Simulation summary

Within PBE0@PBE, Ba3SrO4 (space group Pm-3m) (+2.25% shear strain between [110] and [001]) is found to have a calculated lowest direct bandgap of 4.399 eV. SiO2 (space group P3121) (at 9 GPa) was studied in GW (G₀W₀@PBE), where its calculated lowest direct bandgap equals 9.482 eV. In the lab, SiO2 (P42/mnm) at ambient pressure shows an optical gap of 8.75 eV (single crystal, 290 K, optical absorption threshold). RbNaS (space group P4/nmm) was studied in PBEsol+D3(BJ), where its calculated lowest direct bandgap equals 2.683 eV. ZnGaAlO₄ (space group R3m) (+1.12% shear strain between [11-20] and [1-100]) was studied in DFT (LDA), where its calculated lowest direct bandgap equals 1.942 eV. sphalerite ZnTe (+0.5% biaxial strain in the (001) plane) was studied in GW (G₀W₀@PBE), where its calculated lowest direct bandgap equals 1.899 eV. Experimentally, unstrained ZnTe (F-43m) has a band gap of 2.26 eV (bulk). Within HSE06@PBE, W2TeO9 (space group Cmmm) (-1.2% uniaxial strain along [001]) is found to have a calculated lowest direct bandgap of 3.110 eV. carobbiite (KF) was studied in DFT (LDA), where its calculated lowest direct bandgap equals 6.386 eV. Experiment gives it a band gap of 11.0 eV (rock-salt, approximate). SrHfO₃ (space group I4/mcm) (on the lattice of SrTiO3) was studied in hybrid DFT (HSE06), where its calculated lowest direct bandgap equals 6.090 eV. In the lab, SrHfO3 (Pnma) shows a band gap of 6.1 eV (film, spectroscopic ellipsometry). NbVO₅ (space group Cm) (-2.4% biaxial strain in the (001) plane) was studied in DFT-PBE, where its calculated lowest direct bandgap equals 2.034 eV. Hf2SnGeO8 (space group Immm) (at 10 GPa) was studied in HSE06@PBE, where its calculated lowest direct bandgap equals 4.100 eV. Within hybrid DFT (HSE06), cubic HfO₂ (space group Fm-3m) is found to have a calculated lowest direct bandgap of 5.421 eV. Measurements on HfO2 (monoclinic, P21/c) find a smallest direct gap of 5.61 eV (powder, 300 K, diffuse reflectance). Within GW (G₀W₀@PBE), zincblende BeS (-0.75% uniaxial strain along [001]) is found to have a calculated lowest direct bandgap of 7.275 eV.